Benchmark for o'-P2O5 (Pnma)

Volume
- calculated, r²SCAN: 11.73 Å³/atom
- calculated, r²SCAN+rVV10: 11.32 Å³/atom
- expt.: 11.69 Å³/atom (diffraction)
- expt.: 11.50 Å³/atom (233 K, diffraction)

Density
- calculated, r²SCAN: 2.87 g/cm³
- calculated, r²SCAN+rVV10: 2.98 g/cm³
- expt.: 2.89 g/cm³ (O′ (orthorhombic))
- expt.: 2.93 g/cm³ (orthorhombic)
- expt.: 2720 kg/m³, or 2.72 g/cm³ (layer form)